Calculations on AsN$_2$U$_2$ in P$\bar{3}$m1 with r2SCAN yield an energy liberated by reaction with solid H2O of 1.15 eV per molecule.

With r2SCAN, we obtain for AuCuO$_2$ in P2$_1$/c a magnetic moment of 0.00 μB/atom.

With PBE, we obtain for Be$_5$Ge$_3$N$_{10}$Si$_2$ in P1 a formation energy per atom of -0.81 eV per atom.

With r2SCAN, we obtain for CsF$_6$RbTl$_2$ in R3 a computed bandgap of 2.90 eV.

With r2SCAN+rVV10, we obtain for Cs$_2$F$_6$HgPt in I4/mmm a volume per atom of 19.5 Å³/atom.

With r2SCAN+U, with Eu³⁺ and U = 5 eV, we obtain for C$_2$EuO$_6$Rb in R$\bar{3}$ (U: 5, valence: 3) an uppermost filled 4f level position calculated with r2SCAN + Hubbard U of -4.1 eV and a lowest-lying empty 4f level position calculated with r2SCAN + Hubbard U of 1.7 eV.

Calculations on AsOsSb in P2$_1$/c with r2SCAN yield a modulus of elasticity in shear of 111 GPa and a tensile modulus of 270 GPa.

Calculations on Br$_5$Li$_4$Rb in C2 with r2SCAN yield a magnetic moment of 0.00 μB/atom.

With HSE06, we obtain for YAgSe2 in P212121 a computed smallest direct band-gap energy E$_g$,dir of 1.99 eV.

With r2SCAN, we obtain for CCa$_2$Si$_2$W$_2$ in I4/mmm a computed bandgap of 0.00 eV.

With r2SCAN+rVV10, we obtain for BeSc(OH)5 in Cc a volume per atom of 8.1 Å³/atom.

With r2SCAN+U, we obtain for MnNiO$_2$ in R$\bar{3}$m a ρ of 6.06 g/cm3 and a decomposition energy (negative if stable) of 11 meV/atom.

With r2SCAN, we obtain for Cu$_3$Fe$_3$O$_8$Sr$_2$ in P$\bar{3}$ a volume per atom of 16.3 Å³/atom.

Calculations on clinopyroxene manganese metagermanate with r2SCAN+U+rVV10 yield a maximum atomic magnetic moment μ$_{max}$ of 4.21 μ_B, a magnetization of 0.00 T and a ferromagnetic stabilization energy relative to the lowest competing magnetic order of -16 meV per magnetic atom. In the lab, MnGeO3 (C2/c) shows an ordered moment of 4.29 μB (for Mn, 4 K, neutron powder diffraction).

With r2SCAN+rVV10, we obtain for CaMgSi2O4(OH)4 in P1 a computed smallest direct band-gap energy E$_g$,dir of 5.67 eV.

With r2SCAN+rVV10, we obtain for CaHg2Cl6 in Pnnm a volume per atom of 26.1 Å³/atom.

Calculations on Ba$_2$MnO$_6$Tc in R$\bar{3}$m with r2SCAN+U yield a volume per atom of 13.3 Å³/atom.

Calculations on Sc$_2$Te$_4$Ti$_3$ in C2/m with PBEsol yield a formation energy per atom of -0.85 eV per atom.

With r2SCAN, we obtain for As$_2$MnSr$_2$ in Ibam a volume per atom of 27.3 Å³/atom.

Calculations on thiophosphoryl trifluoride (PSF$_3$) in P2$_1$/c with r2SCAN+D4 yield a ρ of 2.18 g/cm3 and a decomposition energy (negative if stable) of -36 meV/atom.

Calculations on potassium hexafluoroosmate(V) (KOsF$_6$) in R$\bar{3}$ with PBE yield a magnetic moment of 0.00 μB/atom.

Calculations on fcc cobalt monohydride with r2SCAN yield a volume per atom of 6.7 Å³/atom.

With a learned potential, which relaxed it where DFT didn't, we obtain for Al$_5$PdY$_3$ in P$\bar{6}$2m a volume of the structure optimised with an ML potential alone of 20.30 Å³/atom, a formation energy after relaxation with a machine-learned potential only of -0.715 eV per atom and an energy above hull after MLIP-only relaxation of -21 meV/atom.

Calculations on MnSc2CrN4 in C2 with HSE06+D3 yield a computed smallest direct band-gap energy E$_g$,dir of 0.64 eV and a ρ of 5.29 g/cm3.